First-principles data

crystal; symmetry; theory; remark; result; lab value
MgCoO2; P21/m; r²SCAN+U; -; "largest site-resolved magnetic moment 2.61 μB; μ0M 0.00 T; FM stabilisation energy against the most favourable competing order -26 meV per magnetic atom"; -
FeAl₅; I4/mcm; r²SCAN; -; "largest site-resolved magnetic moment 1.28 μB; μ0M 0.00 T; absolute spin polarisation at the Fermi level 0.00 %; FM stabilisation energy against the most favourable competing order -8 meV per magnetic atom"; -
Sr₃Fe₂O₅; Immm; r²SCAN+U; -; "largest site-resolved magnetic moment 3.37 μB; μ0M 0.00 T; FM stabilisation energy against the most favourable competing order -105 meV per magnetic atom"; ordered moment = 2.76 μB (for Fe, at 1.4 K, by neutron diffraction, on a powder)
Ra₈Y₄CuW₃O₂₄; I4/mmm; r²SCAN+U+rVV10; -; "largest site-resolved magnetic moment 0.71 μB; μ0M 0.00 T; FM stabilisation energy against the most favourable competing order -8 meV per magnetic atom"; -
Fe₆AlGe; P4/mmm; r²SCAN; -; "largest site-resolved magnetic moment 2.65 μB; μ0M 1.77 T; absolute spin polarisation at the Fermi level 26 %; FM stabilisation energy against the most favourable competing order 115 meV per magnetic atom"; -
MnGaAl₃; Imma; r²SCAN; -; "largest site-resolved magnetic moment 2.29 μB; μ0M 0.00 T; absolute spin polarisation at the Fermi level 0.00 %; FM stabilisation energy against the most favourable competing order -52 meV per magnetic atom"; -
Ta₃Mn₇FeAl; P3m1; r²SCAN; -; "largest site-resolved magnetic moment 2.51 μB; μ0M 0.00 T; absolute spin polarisation at the Fermi level 0.00 %; FM stabilisation energy against the most favourable competing order -92 meV per magnetic atom"; -
FeCuAl; P4/nmm; r²SCAN; -; "largest site-resolved magnetic moment 2.48 μB; μ0M 0.73 T; absolute spin polarisation at the Fermi level 33 %; FM stabilisation energy against the most favourable competing order 9 meV per magnetic atom"; -
HfV3O9; Cc; r²SCAN+U; the magnetic order is undecided; "largest site-resolved magnetic moment 0.58 μB; μ0M 0.05 T; FM stabilisation energy against the most favourable competing order 0.0 meV per magnetic atom"; -
VTe₃; Cmcm; r²SCAN+rVV10; -; "largest site-resolved magnetic moment 1.06 μB; μ0M 0.00 T; absolute spin polarisation at the Fermi level 0.00 %; FM stabilisation energy against the most favourable competing order -19 meV per magnetic atom"; -
Fe₅Pd₇; P4/mmm; r²SCAN; -; "largest site-resolved magnetic moment 3.53 μB; μ0M 1.28 T; absolute spin polarisation at the Fermi level 56 %; FM stabilisation energy against the most favourable competing order 34 meV per magnetic atom"; -
Fe₆GeB₂; C2/m; r²SCAN; -; "largest site-resolved magnetic moment 2.77 μB; μ0M 1.80 T; absolute spin polarisation at the Fermi level 24 %; FM stabilisation energy against the most favourable competing order 17 meV per magnetic atom"; -
VO₂(B); -; r²SCAN+U; -; "largest site-resolved magnetic moment 1.05 μB; μ0M 0.34 T; absolute spin polarisation at the Fermi level 100 %; FM stabilisation energy against the most favourable competing order 7 meV per magnetic atom"; -
MnFe3Al4; I4/mmm; r²SCAN; -; "largest site-resolved magnetic moment 3.19 μB; μ0M 0.65 T; absolute spin polarisation at the Fermi level 30 %; FM stabilisation energy against the most favourable competing order -90 meV per magnetic atom"; -
SrLaO₂(O₂); Cm; r²SCAN; the magnetic order is undecided; "largest site-resolved magnetic moment 0.31 μB; μ0M 0.12 T; FM stabilisation energy against the most favourable competing order 0.0 meV per magnetic atom"; -
Fe11Si5; Pm-3m; r²SCAN; the magnetic order is undecided; "largest site-resolved magnetic moment 2.81 μB; μ0M 1.09 T; absolute spin polarisation at the Fermi level 39 %; FM stabilisation energy against the most favourable competing order 15 meV per magnetic atom"; -
Mn₅C₂; C2/c; r²SCAN; -; "largest site-resolved magnetic moment 3.01 μB; μ0M 0.20 T; absolute spin polarisation at the Fermi level 13 %; FM stabilisation energy against the most favourable competing order -97 meV per magnetic atom"; -
Fe₃GaGe₂; P6/mmm; r²SCAN; -; "largest site-resolved magnetic moment 2.24 μB; μ0M 0.00 T; absolute spin polarisation at the Fermi level 0.00 %; FM stabilisation energy against the most favourable competing order -39 meV per magnetic atom"; -
Mn₃Co₃Ga₂; R3m; r²SCAN; -; "largest site-resolved magnetic moment 3.41 μB; μ0M 0.74 T; absolute spin polarisation at the Fermi level 56 %; FM stabilisation energy against the most favourable competing order -108 meV per magnetic atom"; -
Mn5Co6Al; Cmmm; r²SCAN; -; "largest site-resolved magnetic moment 2.97 μB; μ0M 1.70 T; absolute spin polarisation at the Fermi level 94 %; FM stabilisation energy against the most favourable competing order 34 meV per magnetic atom"; -
Sr₂Mn₂O₅; Pbam; HSE; -; "largest site-resolved magnetic moment 3.17 μB; μ0M 0.00 T; FM stabilisation energy against the most favourable competing order -60 meV per magnetic atom"; ordered moment = 3.44 μB (for Mn, at 20 K, by neutron diffraction, on a powder)
ferberite (FeWO₄); P2/c; r²SCAN+U; -; "largest site-resolved magnetic moment 3.45 μB; μ0M 0.00 T; FM stabilisation energy against the most favourable competing order -5 meV per magnetic atom"; ordered moment = 4.75 μB (for Fe, 30 K, neutron powder diffraction)
Al₂IrO₆; P4₂/mnm; r²SCAN; -; "largest site-resolved magnetic moment 0.34 μB; μ0M 0.00 T; absolute spin polarisation at the Fermi level 0.00 %; FM stabilisation energy against the most favourable competing order -13 meV per magnetic atom"; -
PrVO₃; Pnma; r²SCAN; 4f moments left out; "largest site-resolved magnetic moment 1.43 μB; μ0M 0.00 T"; -
Hf₆Zn₇; R-3m; r²SCAN; -; "largest site-resolved magnetic moment 0.63 μB; μ0M 0.00 T; absolute spin polarisation at the Fermi level 0.00 %; FM stabilisation energy against the most favourable competing order -17 meV per magnetic atom"; -
MgCoGa₂; P2₁/c; r²SCAN; the magnetic order is undecided; "largest site-resolved magnetic moment 0.18 μB; μ0M 0.00 T; absolute spin polarisation at the Fermi level 0.00 %; FM stabilisation energy against the most favourable competing order 0.0 meV per magnetic atom"; -
BaSrCu₂O₄; P4/mmm; r²SCAN; -; "largest site-resolved magnetic moment 0.45 μB; μ0M 0.00 T; FM stabilisation energy against the most favourable competing order -22 meV per magnetic atom"; -
MnFe₆Co₅; Cmmm; r²SCAN; -; "largest site-resolved magnetic moment 3.08 μB; μ0M 2.47 T; absolute spin polarisation at the Fermi level 45 %; FM stabilisation energy against the most favourable competing order 58 meV per magnetic atom"; -
V₂Cu₃Sb₄; P6₃/mmc; r²SCAN; -; "largest site-resolved magnetic moment 1.38 μB; μ0M 0.00 T; absolute spin polarisation at the Fermi level 0.00 %; FM stabilisation energy against the most favourable competing order -56 meV per magnetic atom"; -
FeAlTiO₅; C2/m; r²SCAN+U; -; "largest site-resolved magnetic moment 3.81 μB; μ0M 0.00 T; FM stabilisation energy against the most favourable competing order -58 meV per magnetic atom"; -
SrLaMnTaO₆; Pc; r²SCAN+U; -; "largest site-resolved magnetic moment 4.22 μB; μ0M 0.00 T; FM stabilisation energy against the most favourable competing order -5 meV per magnetic atom"; -
Ti5Te4; I4/m; r²SCAN+rVV10; -; "largest site-resolved magnetic moment 1.07 μB; μ0M 0.00 T; absolute spin polarisation at the Fermi level 0.00 %; FM stabilisation energy against the most favourable competing order -27 meV per magnetic atom"; -